Calculations on Na2Ru2O7 (Ima2) with DFT-r2SCAN yield an E_form of -1.10 eV atom⁻¹.

Calculations on Cs2LiCuTe2 (Ibam) with r²SCAN+rVV10 yield an E_form of -0.94 eV atom⁻¹.

With DFT-r2SCAN, we obtain for Ca8Mn15CoP16 (P1) an E_form of -0.96 eV atom⁻¹.

Calculations on Y2AlCr2F15 (R-3c) with DFT-r2SCAN yield an E_form of -3.77 eV atom⁻¹.

With DFT-r2SCAN, we obtain for Sc4Os7Ge6 (Im-3m) an E_form of -0.48 eV atom⁻¹.

Calculations on C49 TiSi2 (Cmcm) with DFT-PBEsol yield an E_form of -0.67 eV atom⁻¹. Experiment gives TiSi2 (Fddd) a formation enthalpy of -170.9 kJ/mol (powder, high-temperature calorimetry).

With r²SCAN+rVV10, we obtain for LiZn8Be6AlS16 (P1) an E_form of -1.10 eV atom⁻¹.

With r²SCAN+rVV10, we obtain for PmCd2F7 (I4/m) an E_form of -3.28 eV atom⁻¹.

Calculations on IrPt4Cu7Au2Ga2 (P2/m) with DFT-r2SCAN yield an E_form of -0.17 eV atom⁻¹.

With DFT-r2SCAN, we obtain for CsRuIr3As4 (Pma2) an E_form of -0.46 eV atom⁻¹.

Calculations on LiBaMg3Te4I (P2_13) with r²SCAN+rVV10 yield an E_form of -1.25 eV atom⁻¹.

With DFT-r2SCAN, we obtain for RbCuPtS3 (P-31m) an E_form of -0.68 eV atom⁻¹.

Calculations on Ce3CdAlS7 (P6_3) with DFT-r2SCAN yield an E_form of -1.91 eV atom⁻¹.

Calculations on Zn2NiWRe2O14 (P-31c) with r²SCAN+rVV10 yield an E_form of -1.69 eV atom⁻¹.

With DFT-r2SCAN, we obtain for Hf2TlN (P6_3/mmc) an E_form of -1.00 eV atom⁻¹.

Calculations on lutetium oxysulfide (P-3m1) with DFT-r2SCAN yield an E_form of -3.44 eV atom⁻¹.